Computed values

crystal, symmetry, expt., functional, result
α-BaSn(PO4)2, -, "optical gap = 3.65 eV (UV absorption edge, UV-Vis absorption)", LDA, calculated E_g^dir 4.27 eV
tetragonal Ag2GaSe2Br, No. 119, -, HSE, calculated E_g^dir 1.13 eV; theoretical density 5.42 g cm⁻³; energy relative to the most stable decomposition products 33 meV per atom
tetragonal Ba3ReN4F, No. 140, -, HSE, calculated E_g^dir 2.95 eV
orthorhombic Hg(NH2)F, No. 51, -, HSE06+D3, calculated E_g^dir 4.91 eV; theoretical density 7.11 g cm⁻³; energy relative to the most stable decomposition products 195 meV per atom
monoclinic WSeBr4, No. 4, -, HSE, calculated E_g^dir 2.04 eV
AlGeTe, R-3m, -, HSE, calculated E_g^dir 1.13 eV
hexagonal magnesium polonide, No. 186, "MgPo (NiAs type, P63/mmc): density = 6.7 g/cm³ (calculated from lattice parameters)", HSE, calculated E_g^dir 1.83 eV; theoretical density 5.25 g cm⁻³; energy relative to the most stable decomposition products -378 meV per atom
Li4O(SO4), F-43m, -, r²SCAN+D4, calculated E_g^dir 4.58 eV
orthorhombic AlSnO(BO3), No. 62, "band gap = 3.73 eV (powder, UV/Vis diffuse reflectance)", HSE, calculated E_g^dir 3.66 eV
Li2Zn3O4, Pmm2, -, HSE, calculated E_g^dir 3.18 eV; theoretical density 4.60 g cm⁻³; energy relative to the most stable decomposition products 58 meV per atom
ilmenite silver metaantimonate, -, "AgSbO3 (Fd-3m): band gap = 2.3 eV (powder, spectroscopic ellipsometry)", HSE, calculated E_g^dir 1.83 eV
tetragonal Rb2SrCl4, No. 139, -, HSE, calculated E_g^dir 6.03 eV